Simulation summary

AM05 predicts that anatase-type ZrO2 (space group I4_1/amd) has a volume of 14 Å3/atom. Measurements on ZrO2 (P21/c) find a volume of 11.70 Å³/atom (diffraction).

PET-OMAD-S+D3(BJ) (machine-learned potential) predicts that TiSn3S5Se3 (space group P3m1) (+2.4% uniaxial strain along [1-100]) has a volume of 21 Å3/atom.